delta-Y2S3 (P21/m); SCAN; lattice parameter along the a axis: 10.188 angstrom; unit-cell edge length b: 4.030 angstrom; lattice parameter c: 17.626 angstrom; beta: 98.65 deg
blue bronze K$_3$Mo$_{10}$O$_{30}$; r2SCAN+rVV10; lattice parameter along the a axis: 18.109 angstrom; unit-cell edge length b: 7.521 angstrom; lattice parameter c: 9.824 angstrom; beta: 117.61 deg
monoclinic NiP$_2$; AM05; lattice parameter along the a axis: 6.324 angstrom; unit-cell edge length b: 5.556 angstrom; lattice parameter c: 5.566 angstrom; beta: 119.72 deg; vs measured: a = 6.374, b = 5.616, c = 5.629 Å (single crystal, 100 K, single-crystal X-ray diffraction, on the paper's own axes)
CdSiO$_3$ (P2$_1$/c, no. 14); r²SCAN; lattice parameter along the a axis: 6.977 angstrom; unit-cell edge length b: 7.279 angstrom; lattice parameter c: 15.084 angstrom; beta: 94.83 deg; vs measured: a = 6.946, b = 7.256, c = 15.07 Å (on the paper's own axes)
Tl$_2$CeP$_2$S$_7$ (P2$_1$/c, no. 14); revPBE (remark: it relaxed far from the starting structure); lattice parameter along the a axis: 10.245 angstrom; unit-cell edge length b: 6.893 angstrom; lattice parameter c: 22.980 angstrom; beta: 112.02 deg
millerite (NiS) (R3m); optB86b-vdW; lattice parameter along the a axis: 9.509 angstrom; lattice parameter c: 3.133 angstrom; vs measured: a = 9.616, c = 3.152 Å (millerite, 298 K, X-ray diffraction)
LaRh (Cmcm); rev-vdW-DF2; lattice parameter along the a axis: 3.957 angstrom; unit-cell edge length b: 11.238 angstrom; lattice parameter c: 4.188 angstrom
zinc-blende BAs; LAK; lattice parameter along the a axis: 4.826 angstrom; vs measured: a = 4.78 Å (zincblende, 298 K)
KClO$_4$ (Pnma, no. 62); r2SCANh; lattice parameter along the a axis: 8.761 angstrom; unit-cell edge length b: 5.638 angstrom; lattice parameter c: 7.227 angstrom; vs measured: a = 8.768, b = 5.624, c = 7.204 Å (120 K, diffraction, on the paper's own axes)
α-quartz GeO2 (P3121); optB86b-vdW; lattice parameter along the a axis: 4.953 angstrom; lattice parameter c: 5.704 angstrom; vs measured: a = 4.98 Å (quartz)
HfRh (Pm-3m); vdW-DF3-opt2; lattice parameter along the a axis: 3.244 angstrom; vs measured: a = 3.227 Å (CsCl type, X-ray diffraction)
C15 ZrZn$_2$; DFT-LDA; lattice parameter along the a axis: 7.195 angstrom; vs measured: a = 7.393 Å
fluorite-type AuGa$_2$; rVV10; lattice parameter along the a axis: 6.307 angstrom; vs measured: a = 6.07 Å (fluorite type (C1))
clathrate-I Ba$_4$Au$_3$Ge$_{20}$; MS2; lattice parameter along the a axis: 10.747 angstrom; vs measured: a = 10.799 Å (diffraction)
tetragonal KN$_3$; r²SCAN; lattice parameter along the a axis: 6.101 angstrom; lattice parameter c: 7.015 angstrom; vs measured: a = 6.073, c = 7.144 Å (tetragonal, single crystal, 298 K, single-crystal X-ray diffraction)
TaNi3 (P21/m); HSEsol; lattice parameter along the a axis: 4.459 angstrom; unit-cell edge length b: 5.004 angstrom; lattice parameter c: 8.494 angstrom; beta: 100.95 deg; vs measured: a = 4.532, b = 5.125, c = 8.632 Å (quoted cell, on the paper's own axes)
Hf2SnC MAX phase (P63/mmc); LAK; lattice parameter along the a axis: 3.367 angstrom; lattice parameter c: 14.523 angstrom; vs measured: a = 3.321, c = 14.37 Å (211 MAX phase, hexagonal, powder, 300 K, energy-dispersive synchrotron XRD)
KY(TeO$_3$)$_2$ (Pnma, no. 62); r²SCAN; lattice parameter along the a axis: 13.610 angstrom; unit-cell edge length b: 6.005 angstrom; lattice parameter c: 8.593 angstrom; vs measured: a = 13.563, b = 5.991, c = 8.56 Å (298 K, diffraction, on the paper's own axes)
Bi$_2$Hg$_3$S$_2$Cl$_8$ (C2/m, no. 12); vdW-DF-cx; lattice parameter along the a axis: 12.983 angstrom; unit-cell edge length b: 7.418 angstrom; lattice parameter c: 9.286 angstrom; beta: 117.37 deg; vs measured: a = 12.938, b = 7.383, c = 9.261 Å (on the paper's own axes)
CaGa$_2$O$_4$ (Pna2$_1$, no. 33); GGA-PBEsol; lattice parameter along the a axis: 10.313 angstrom; unit-cell edge length b: 7.715 angstrom; lattice parameter c: 9.124 angstrom; vs measured: a = 10.189, b = 7.725, c = 9.032 Å (diffraction, on the paper's own axes)
211 MAX phase Ta$_2$AlC; r2SCAN+D3; lattice parameter along the a axis: 3.063 angstrom; lattice parameter c: 13.873 angstrom; vs measured: a = 3.07, c = 13.8 Å (MAX phase)
gamma-CsPbI$_3$ (Pnma, no. 62); revPBE; lattice parameter along the a axis: 9.237 angstrom; unit-cell edge length b: 12.903 angstrom; lattice parameter c: 9.007 angstrom; vs measured: a = 10.455, b = 4.801, c = 17.773 Å (powder X-ray diffraction, on the paper's own axes)
Fe$_2$MnGa (Fm$\bar{3}$m, no. 225); BEEF-vdW; lattice parameter along the a axis: 5.825 angstrom
wurtzite-stannite Cu2CdGeS4 (Pmn21); LAK; lattice parameter along the a axis: 7.827 angstrom; unit-cell edge length b: 6.663 angstrom; lattice parameter c: 6.397 angstrom; vs measured: a = 7.692, b = 6.555, c = 6.299 Å (diffraction, on the paper's own axes)